{"formula": "TiNi2Ag", "sg": "#225", "xc": "PBE", "density of electronic states g(E) within roughly 0.2 eV on either side of the Fermi level [states/eV per atom]": 0.954, "⟨vF⟩ [10⁵ m/s]": 3.387}
{"formula": "NbS2", "case": "isolated sheet, on the lattice of NbSe2", "xc": "PBE", "density of electronic states g(E) within roughly 0.2 eV on either side of the Fermi level [states/eV per atom]": 1.013}
{"formula": "Zr2Nb2CN3", "sg": "I4/mmm", "case": "at 10 GPa", "xc": "r2SCAN", "density of electronic states g(E) within roughly 0.2 eV on either side of the Fermi level [states/eV per atom]": 0.350}
{"formula": "FeI2", "case": "sheet", "xc": "PBE", "density of electronic states g(E) within roughly 0.2 eV on either side of the Fermi level [states/eV per atom]": 1.100, "spin polarization near the Fermi level [%]": -99.95, "max. atomic spin moment ms [Bohr magnetons]": 3.451}
{"formula": "TaNbN2", "sg": "#187", "case": "+1.8% shear strain between [1-100] and [0001]", "xc": "vdW-DF-cx", "density of electronic states g(E) within roughly 0.2 eV on either side of the Fermi level [states/eV per atom]": 0.193, "⟨vF⟩ [10⁵ m/s]": 4.393, "elastic strain energy [meV/atom]": 2.316, "shear stress τ [GPa]": 3.916}
{"formula": "PbRuO3", "sg": "#221", "xc": "rSCAN", "density of electronic states g(E) within roughly 0.2 eV on either side of the Fermi level [states/eV per atom]": 0.276, "spin polarization near the Fermi level [%]": -45.41, "max. atomic spin moment ms [Bohr magnetons]": 1.499}
{"formula": "ZrTa2TiSi4", "sg": "#25", "case": "+1.5% uniaxial strain along [010]", "xc": "PBE", "density of electronic states g(E) within roughly 0.2 eV on either side of the Fermi level [states/eV per atom]": 0.553, "elastic strain energy [meV/atom]": 1.360, "σ_uniaxial (tensile > 0) [GPa]": 1.538}
{"formula": "Sn2GeSi", "sg": "#25", "case": "+1.5% biaxial strain in the (100) plane", "xc": "r2SCAN", "density of electronic states g(E) within roughly 0.2 eV on either side of the Fermi level [states/eV per atom]": 0.044, "elastic strain energy [meV/atom]": 4.724, "mean biaxial stress (tension positive) [GPa]": 1.849}
{"formula": "K2TaBiO6", "sg": "P4/mmm", "xc": "r2SCAN", "remark": "doubtful", "density of electronic states g(E) within roughly 0.2 eV on either side of the Fermi level [states/eV per atom]": 0.085}
{"formula": "Pb2FeNbO6", "sg": "#123", "experiment": "PbFe0.5Nb0.5O3 (alloy, rhombohedral perovskite, R3): ordered moment = 2.55 μB (polycrystal, for Fe, 4.2 K, neutron diffraction)", "xc": "r2SCAN", "density of electronic states g(E) within roughly 0.2 eV on either side of the Fermi level [states/eV per atom]": 0.119, "spin polarization near the Fermi level [%]": -46.39, "max. atomic spin moment ms [Bohr magnetons]": 4.042}
{"formula": "RuIr", "sg": "#187", "xc": "PBE", "density of electronic states g(E) within roughly 0.2 eV on either side of the Fermi level [states/eV per atom]": 0.925, "⟨vF⟩ [10⁵ m/s]": 5.345}
{"formula": "CoPt3Cu3", "sg": "Imm2", "case": "+2.25% biaxial strain in the (001) plane, other dimensions held", "xc": "PBEsol", "density of electronic states g(E) within roughly 0.2 eV on either side of the Fermi level [states/eV per atom]": 1.219, "spin polarization near the Fermi level [%]": -42.37, "max. atomic spin moment ms [Bohr magnetons]": 1.787, "elastic strain energy [meV/atom]": 17.27, "mean biaxial stress (tension positive) [GPa]": 9.223}
{"formula": "AuAgIn8", "sg": "#21", "xc": "rSCAN", "remark": "doubtful: the k-mesh, or the interpolation on it, may be too coarse", "density of electronic states g(E) within roughly 0.2 eV on either side of the Fermi level [states/eV per atom]": 0.383}
{"formula": "PdHgPb4", "sg": "#97", "case": "-1% uniaxial strain along [001]", "xc": "AM05", "density of electronic states g(E) within roughly 0.2 eV on either side of the Fermi level [states/eV per atom]": 0.401, "elastic strain energy [meV/atom]": 0.445, "σ_uniaxial (tensile > 0) [GPa]": -0.535}
{"formula": "TiNbAlC", "sg": "#187", "case": "-0.5% biaxial strain in the (0001) plane", "xc": "optB88-vdW", "density of electronic states g(E) within roughly 0.2 eV on either side of the Fermi level [states/eV per atom]": 0.344, "elastic strain energy [meV/atom]": 0.761, "mean biaxial stress (tension positive) [GPa]": -1.710}
{"formula": "CsK", "sg": "#221", "case": "-1% biaxial strain in the (001) plane", "xc": "PBEsol", "density of electronic states g(E) within roughly 0.2 eV on either side of the Fermi level [states/eV per atom]": 0.975, "⟨vF⟩ [10⁵ m/s]": 4.319, "elastic strain energy [meV/atom]": -0.197, "mean biaxial stress (tension positive) [GPa]": 0.013}
{"formula": "ZrHfSe4", "sg": "#123", "case": "on the lattice of ZrVSe4", "xc": "PBEsol", "remark": "doubtful", "density of electronic states g(E) within roughly 0.2 eV on either side of the Fermi level [states/eV per atom]": 0.380}
{"formula": "AgGaSeTe", "sg": "#156", "case": "-2.4% uniaxial strain along [0001], other dimensions held", "xc": "PBE+D3(BJ)", "density of electronic states g(E) within roughly 0.2 eV on either side of the Fermi level [states/eV per atom]": 0.341, "⟨vF⟩ [10⁵ m/s]": 6.428}
{"formula": "Cu2ZnSnO4", "sg": "#164", "case": "-2.4% biaxial strain in the (0001) plane, other dimensions held", "xc": "PBE", "remark": "doubtful: the smearing may have much effect on the result", "density of electronic states g(E) within roughly 0.2 eV on either side of the Fermi level [states/eV per atom]": 0.547, "max. atomic spin moment ms [Bohr magnetons]": 0.002}
{"formula": "SnMoS2Se2", "sg": "#156", "xc": "PBE+D3(BJ)", "density of electronic states g(E) within roughly 0.2 eV on either side of the Fermi level [states/eV per atom]": 0.244}
{"formula": "Ca2GaPb", "sg": "Amm2", "xc": "PBE+D3(BJ)", "density of electronic states g(E) within roughly 0.2 eV on either side of the Fermi level [states/eV per atom]": 0.328, "⟨vF⟩ [10⁵ m/s]": 4.404}
{"formula": "CoNi3", "sg": "#194", "experiment": "CoNi3 (alloy, Fm-3m): ordered moment = 1.9 μB (for Co, neutron diffuse scattering)", "xc": "PBEsol", "density of electronic states g(E) within roughly 0.2 eV on either side of the Fermi level [states/eV per atom]": 1.530, "spin polarization near the Fermi level [%]": -78.68, "max. atomic spin moment ms [Bohr magnetons]": 1.745, "energy relative to the R-3m phase [meV/atom]": 24.13}
{"formula": "LaPd3B", "sg": "Pm-3m", "case": "at 8 GPa", "xc": "PBE", "density of electronic states g(E) within roughly 0.2 eV on either side of the Fermi level [states/eV per atom]": 0.883}
{"formula": "Ir2PtNiSi4", "sg": "#6", "xc": "PBEsol", "density of electronic states g(E) within roughly 0.2 eV on either side of the Fermi level [states/eV per atom]": 0.196}
{"formula": "η2-AlCu", "case": "started as P-1", "xc": "PBE", "density of electronic states g(E) within roughly 0.2 eV on either side of the Fermi level [states/eV per atom]": 0.224}
{"formula": "KFe2As2", "sg": "#139", "xc": "SCAN", "remark": "doubtful: it relaxed to a cell whose proportions differ from the given one's by over 8%", "density of electronic states g(E) within roughly 0.2 eV on either side of the Fermi level [states/eV per atom]": 0.431, "spin polarization near the Fermi level [%]": 39.69, "max. atomic spin moment ms [Bohr magnetons]": 1.838}
{"formula": "Ga2TeS", "sg": "P4/mmm", "xc": "r2SCAN", "density of electronic states g(E) within roughly 0.2 eV on either side of the Fermi level [states/eV per atom]": 0.301, "⟨vF⟩ [10⁵ m/s]": 9.743}
{"formula": "La2NiZrO6", "sg": "#123", "xc": "PBEsol", "density of electronic states g(E) within roughly 0.2 eV on either side of the Fermi level [states/eV per atom]": 0.182, "spin polarization near the Fermi level [%]": 11.52, "max. atomic spin moment ms [Bohr magnetons]": 0.407}
{"formula": "Cd3SiO", "sg": "#221", "xc": "PBE", "remark": "doubtful", "density of electronic states g(E) within roughly 0.2 eV on either side of the Fermi level [states/eV per atom]": 0.411}
{"formula": "ZrNbSi2", "sg": "#47", "xc": "PBE", "density of electronic states g(E) within roughly 0.2 eV on either side of the Fermi level [states/eV per atom]": 0.574, "⟨vF⟩ [10⁵ m/s]": 5.189}
{"formula": "LiPdGa2", "sg": "#225", "case": "+1.6% biaxial strain in the (001) plane", "xc": "r2SCAN", "density of electronic states g(E) within roughly 0.2 eV on either side of the Fermi level [states/eV per atom]": 0.219, "⟨vF⟩ [10⁵ m/s]": 10.90, "elastic strain energy [meV/atom]": 1.578, "mean biaxial stress (tension positive) [GPa]": 1.182}
{"formula": "Li2Mg4CoAu", "sg": "#166", "xc": "r2SCAN", "density of electronic states g(E) within roughly 0.2 eV on either side of the Fermi level [states/eV per atom]": 0.501}